First-principles data

crystal	symmetry	system	experiment	theory	remark	result
In3Al5As3Sb5	R3m	-	-	DFT (r2SCAN)	-	cell volume per atom 29 Å³/atom
GeO2	I41/amd	-	-	SevenNet-l3i5 (machine-learned potential)	-	total-energy difference E − E_C2/m 30.74 meV/atom
In₃AlP₂Bi₂	P1	-	-	SevenNet-0 (machine-learned potential)	-	ΔEf -0.1 eV/atom
CoNiFe₆	Cmmm	[010]–[100] shear strain: +2.25%	-	DFT (PBEsol)	-	electronic density of states near the Fermi level (within about 0.2 eV) 1.002 states/eV per atom; spin polarization near the Fermi level -5.58 %; highest spin moment of any atom 2.443 μB; E_strain 2.329 meV/atom; shear stress τ 3.102 GPa
Co₂AgPd	P2₁/m	constrained to the Co₂NiPd lattice	-	DFT (PBEsol)	-	average distance from each atom to its closest neighbor 2.409 Å; average distance from the Ag site to its 12 nearest neighbors 2.608 Å
SnGe₁₂Pb₃	Pm	-	-	vdW-DF-cx	-	electronic density of states near the Fermi level (within about 0.4 eV) 0.120 states/eV per atom
InLiO₂	P6₃/mmc	-	-	DFT (LDA)	without LO-TO splitting	highest optical phonon frequency at Γ 934 cm^-1
Co2CuAl	P4/mmm	-	-	hybrid DFT (HSE06)	doubtful: it relaxed to a cell whose proportions differ from the given one's by over 8%	magnetic moment 0.9 Bohr magnetons per atom
In₃PAsSb	Pm	uniaxial ε_[100] = -3.6%, ε⊥ = 0	-	DFT (PBEsol)	-	E_strain 11.12 meV/atom; uniaxial stress (tension positive) -3.388 GPa
Fe₂PdNi₅	Pbam	-	-	DFT (r2SCAN)	-	magnetic moment 1.3 Bohr magnetons per atom
Ga4B3As7	R3	-	-	SCAN	-	computed lowest direct band-gap energy E_dir 1.947 eV
GdVO₄	P4/nbm	-	GdVO4 (I41/amd): volume 13.63 Å³/atom (diffraction)	PET-OMat-S (machine-learned potential)	-	cell volume per atom 12 Å³/atom